DFT results

A two-dimensional structure of RhTeCl (C2/m) (1 monolayer) was studied in HSEsol, where its calculated band gap equals 2.24 eV. Experiment gives bulk RhTeCl (C2/m) a band gap of 0.7 eV (295 K, transmission EELS excitation onset).
SnPt3S8 (P-3m1) was studied in rVV10, where its calculated band gap equals 0.53 eV.